DFT (PBEsol) gives Ta3V3C2N (P3) a ΔH_f of -0.72 eV/atom.
r2SCAN meta-GGA predicts that wurtzite CdTe (P63mc) has a theoretical energy band gap of 1.20 eV. Experimentally, CdTe (P63mc) has a band gap of 1.47 eV (film, UV-Vis absorption).
SevenNet-l3i5+D3(BJ) (machine-learned potential) predicts that Li2MgNb2O7 (I4/mmm) has a ΔH_f of -2.35 eV/atom.
PET-MAD-S 1.6 (machine-learned potential) gives Rb4SnS4 (P-43m) a ΔH_f of -1.18 eV/atom.